First-principles data

Crystal & Symmetry & Case & Functional & B$_{0}$ [GPa] & experiment \\
\hline
scandium nitride & Fm$\bar{3}$m, cubic & on the lattice of InN & LDA & 123 & ScN (Fm-3m): bulk modulus = 221 GPa (powder, synchrotron XRD in a diamond anvil cell to 53.9 GPa) \\
BiRuO$_{3}$ & R3c, rhombohedral & - & MACE-MPA-0 (machine-learned potential) & 123 & - \\
iron & Fm$\bar{3}$m, cubic & - & PET-OMat-S (machine-learned potential) & 108 & Fe (phase not stated): bulk modulus = 168 GPa (single crystal, 77 K, from single-crystal elastic constants) \\
K6TaNbSe8 & R3 & - & PET-MAD-S 1.6 (machine-learned potential) & 17 & - \\
Hf$_{2}$MoN$_{3}$ & P$\bar{3}$m1, trigonal & - & PET-MAD-S 1.6 (machine-learned potential) & 244 & - \\
CaSnTi$_{2}$O$_{6}$ & P4/mmm, tetragonal & - & PBE & 174 & - \\
PbGe & P63mc & - & PBE & 37 & - \\
zinc telluride & P6$_{4}$22, hexagonal & - & SevenNet-0 (machine-learned potential) & 47 & ZnTe (zincblende, F-43m): bulk modulus = 51 GPa \\